{"compound": "Ga1 O6 Y3", "space_group": "Cmc21, No. 36", "system": "pressure: 5 GPa", "expt.": "Ga1 O6 Y3 (Cmc21) at ambient pressure: band gap 5.49 eV (powder, UV-visible absorption)", "method": "r2SCAN meta-GGA", "calculated minimum direct band gap [eV]": 4.593}
{"compound": "Bi1 La2 O4 Te2 Y1", "space_group": "Amm2, No. 38", "system": "uniaxially strained by -3% along [010], zero transverse strain", "method": "HSE06 hybrid DFT", "calculated minimum direct band gap [eV]": 2.045}
{"compound": "CdI2-type hafnium diselenide", "system": "under uniaxial strain of +3% in the [0001] direction", "expt.": "unstrained HfSe2 (1T, P-3m1): smallest direct gap 2.02 eV (reflectivity)", "method": "MN12-SX", "calculated minimum direct band gap [eV]": 2.294, "hole eff. mass (directional harmonic avg.) [m_e]": 0.295}
{"compound": "Br1 I3 Na2 Sn1", "space_group": "I4mm, No. 107", "system": "pressure: 6 GPa", "method": "HSE06 hybrid DFT", "calculated minimum direct band gap [eV]": 0.330, "hole eff. mass (directional harmonic avg.) [m_e]": 0.034}
{"compound": "Br1 Cd2 Cl3 O4 Pb4", "space_group": "P1, No. 1", "system": "-1.5% biaxial strain parallel to (010)", "method": "rVV10", "calculated minimum direct band gap [eV]": 2.419}
{"compound": "Cd1 O3 Pb1", "space_group": "R-3, No. 148", "method": "HSE06 hybrid DFT", "calculated minimum direct band gap [eV]": 1.238}
{"compound": "Ba3HfSnO7", "space_group": "I4mm", "method": "DFT (PBEsol)", "calculated minimum direct band gap [eV]": 3.165}
{"compound": "barium germanate (BaGeO3)", "space_group": "R-3m, No. 166", "system": "in the unit cell of BaSiO3", "method": "DSH", "calculated minimum direct band gap [eV]": 6.499}